Computed values

trigonal B₃P₂Sb [P3m1], under biaxial strain of -1.5% in the (0001) plane by revTPSS → strain energy per atom 6.917 meV atom⁻¹, half-trace of the in-plane stress tensor (compression negative) -5.358 GPa
α-cristobalite SiO₂, under biaxial strain of +1% in the (001) plane by PBEsol → volume 15 Å³/atom; vs expt.: unstrained SiO2 (P41212): volume 14.36 Å³/atom (301 K, diffraction)
orthorhombic ordered Mg₀.₂₅Cd₀.₇₅O [Pmmm] by PBEsol → mean density of states in a window of roughly ±0.2 eV centred on EF 0.085 states/eV per atom
trigonal Nb₃Se₂Te₄ [P3m1], P = 4 GPa by LDA → mean density of states in a window of roughly ±0.2 eV centred on EF 0.932 states/eV per atom
hcp Ag by PBEsol → softest optical mode frequency at q = 0 (negative if unstable) 68.74 cm^-1
monoclinic ordered SnZnSe₁.₅Te₀.₅ [C2] by r2SCAN (remark: doubtful: it relaxed to a cell whose proportions differ from the given one's by over 8%; without LO-TO splitting) → top zone-centre optical mode 208 cm^-1
C2GeSi2 [R-3m] by PBEsol → formation energy 0.9 eV/atom
tetragonal LaGa₂Ge₂ [I4/mmm] by HISS → calculated band-gap energy 0.0 eV
trigonal ordered AlP₀.₅As₀.₅ [P3m1] by PBEsol → volume 22 Å³/atom
tetragonal RhCuGa₂ [I-4m2] by SCAN+rVV10 → calculated band-gap energy 0.0 eV
rhombohedral ordered Sn₀.₂₅Ge₀.₁₂₅Si₀.₆₂₅ [R3m] by HSE06 → calculated band-gap energy 0.6 eV
trigonal TiV₃C₂ [P3m1] by HSE06 → volume 11 Å³/atom
AuC4N3 [Ima2] by PET-OMat-S+D3(BJ) (machine-learned potential) → volume 16 Å³/atom
cubic Ra₂YAsO₆ [Fm-3m] by BEEF-vdW (remark: doubtful) → me* 0.42 m_0
L12 Ni3Sn [Pm-3m] by HSE06 → mean density of states in a window of roughly ±0.2 eV centred on EF 0.427 states/eV per atom, avg. Fermi velocity vF 2.330 10⁵ m/s
orthorhombic ordered Ga₀.₂₅Al₀.₇₅Sb [Pmm2] by HSE06 → formation energy -0.3 eV/atom
rhombohedral KAsF₆ [R-3] by r2SCAN → volume 14 Å³/atom; vs expt.: volume 14.17 Å³/atom (291 K, diffraction)
rhombohedral CsIBr₂ [R-3m] by HSE06 → me* 0.78 m_0
Ti2N2Se [P-3m1] by RPA@r2SCAN → formation energy -1.3 eV/atom
Au2Te2Se [C2/m] by PBEsol → mean distance between the gold site and the 6 closest atoms 2.775 angstrom
orthorhombic NbMnAl₂ [Imm2] by r2SCAN → volume 14 Å³/atom
CrCu5 [Cmmm], on the lattice of CrRh5 by PBEsol (remark: without LO-TO splitting) → top zone-centre optical mode 214 cm^-1
rhombohedral Na₂TiTeO₆ [R3], under biaxial strain of -2.4% in the (0001) plane by HSE06 → volume 12 Å³/atom
cubic Hf₆NiPt [Pm-3] by PET-OMat-S (machine-learned potential) → bulk modulus K 123 GPa